In the lab, BrIn (Cmcm) shows a band gap of 2.13 eV (single crystal, 2 K, wavelength-modulated absorption). At the optB88-vdW level, BrIn (space group Pm-3m) shows a calculated band gap of 1.22 eV.

At the r2SCAN meta-GGA level, a sheet of BiI3 shows an ionisation energy of 6.81 eV.

According to DFT (PBEsol), Mg2O6SiSn (space group R3) (-3% uniaxial strain along [0001]) has a calculated lowest direct bandgap of 3.522 eV.

At the PBE+U level, MnO8SrV2 (space group P2_1/m) shows a magnetic moment per atom of 0.25 Bohr magnetons per atom.